Computed values

We ran TM on Ba<sub>2</sub>Y<sub>2</sub>O<sub>5</sub> (space group P4/mmm) and found that its computed energy gap is 1.92 eV.
When Ti<sub>2</sub>PtSe<sub>6</sub> (space group C2/m) (under 6 GPa) is calculated with r2SCAN+rVV10, the D(E) averaged from about 0.2 eV below to about 0.2 eV above E<sub>F</sub> is 0.133 states/eV per atom.
When sodium tellurate (Na<sub>2</sub>TeO<sub>4</sub>) (space group Cmcm) is calculated with DFT (PBEsol), the enthalpy of formation is -1.38 eV atom⁻¹. In the lab, Na2TeO4 (phase not stated) shows a formation enthalpy of -313 kcal/mol (298 K).
We ran SG4 on BeHg<sub>3</sub>S<sub>2</sub>Te<sub>2</sub> (space group R3m) and found that its computed energy gap is 0.00 eV.
We ran r2SCANh on Al7PSb6 (space group I-4m2) and found that its computed energy gap is 1.62 eV.
When Fe4Co3MnB4 (space group Amm2) is calculated with r2SCAN meta-GGA, the enthalpy of formation is -0.25 eV atom⁻¹.
When KAuSe (space group Cmcm) is calculated with DFT-LDA (remark: doubtful: it relaxed to a cell whose proportions differ from the given one's by over 8%), the average volume per atom is 26.9 Å3/atom. In experiments on it, the volume is 29.27 Å³/atom (diffraction).
We ran rev-vdW-DF2 on Cu<sub>2</sub>InAlSe<sub>4</sub> (space group Aem2) (remark: doubtful: it includes the strain energy of another functional's geometry) and found that its enthalpy of formation is -0.48 eV atom⁻¹.
When Ba<sub>4</sub>CuAgAu<sub>2</sub>O<sub>8</sub> (space group I4/mmm) is calculated with PET-OMat-S (machine-learned potential), the average volume per atom is 18.5 Å3/atom.
We ran DFT (PBEsol) on EuCuAs (space group P-62m) and found that its D(E) averaged from about 0.2 eV below to about 0.2 eV above E<sub>F</sub> is 1.470 states/eV per atom, its spin polarisation of the electronic states near the Fermi level is 94.78 %, its largest local magnetic moment (spin contribution) is 6.534 μ_B and its energy per atom referenced to the I41md structure is 92.36 meV per atom. In the lab, EuCuAs (P63/mmc) shows an ordered moment of 6.95 μB (for Eu, at 1.5 K, by neutron diffraction, on a powder).
We ran mBEEF on silver copper sulfide (AgCuS) (space group Pnma) (remark: doubtful: it includes the strain energy of another functional's geometry) and found that its enthalpy of formation is -0.12 eV atom⁻¹.
When indium suboxide (In<sub>2</sub>O) (space group Fd-3m) is calculated with DFT (PBEsol), the average volume per atom is 59.5 Å3/atom.
When HfAgSiAs (space group P4/nmm) is calculated with MACE-MPA-0 (machine-learned potential) (remark: without LO-TO splitting), the highest optical phonon frequency at Γ is 284 cm^-1.
We ran WC on BaCrS2 (space group P4/nmm) (spins 90° spiral) and found that its D(E) averaged from about 0.4 eV below to about 0.4 eV above E<sub>F</sub> is 0.258 states/eV per atom, its largest local magnetic moment (spin contribution) is 3.477 μ_B and its energy relative to the ferromagnetically initialized state is 46.06 meV per Cr atom.
When KNaPH (space group P3m1) is calculated with BEEF-vdW, the average volume per atom is 24.3 Å3/atom.
We ran MACE-MPA-0 (machine-learned potential) on V<sub>2</sub>Pt<sub>3</sub> (space group Immm) and found that its average volume per atom is 14.6 Å3/atom.
We ran HISS on LaBi2O4Cl (space group P4/mmm) (+0.5% biaxial strain in the (001) plane) and found that its threshold energy for strong absorption (10 per micrometer) is 4.424 eV, its spectral reflectance at 589 nm is 14.43 %, its refractive index at 589 nm is 2.225, its absorption index k at 589 nm is 0.000, its refractive index at 193 nm is 2.868 and its absorption index k at 193 nm is 1.037.
We ran MACE-MPA-0 (machine-learned potential) on TlSe-type In<sub>0.5</sub>Ga<sub>0.5</sub>Te (space group I4/mcm) (+1% [100] uniaxial strain) and found that its strain-induced change in total energy is 0.219 meV per atom and its uniaxial stress (+ tensile, − compressive) is 0.220 GPa.
We ran HSE06 hybrid DFT on RbKNaAs (space group P6<sub>3</sub>mc) and found that its computed energy gap is 0.66 eV.
When Be<sub>4</sub>FeGe (space group F-43m) is calculated with r2SCAN meta-GGA, the density is 5.226 g/cm³, the average nearest-neighbour interatomic distance is 2.207 Å, the lattice parameter a is 5.936 Å and the average Ge-site bond length (16 nearest neighbors) is 2.490 Å.
When Co<sub>6</sub>Cu<sub>2</sub>AgAl<sub>6</sub> (space group Fmmm) is calculated with DFT (PBEsol), the enthalpy of formation is -0.24 eV atom⁻¹.
We ran r2SCAN meta-GGA on CoCu<sub>3</sub>C<sub>6</sub>N<sub>6</sub> (space group P-31m) (remark: doubtful: two programs disagree under PBEsol) and found that its directional harmonic mean hole mass ⟨1/m<sub>h</sub>*⟩⁻¹ is 1.853 m0.
When YInC<sub>3</sub>N<sub>6</sub> (space group Cm) is calculated with HSE06 hybrid DFT, the computed energy gap is 2.89 eV.
We ran AM05 on Y2CoNi4Si3 (space group P-4m2) and found that its D(E) averaged from about 0.2 eV below to about 0.2 eV above E<sub>F</sub> is 0.839 states/eV per atom, its spin polarisation of the electronic states near the Fermi level is -21.29 % and its largest local magnetic moment (spin contribution) is 1.418 μ_B.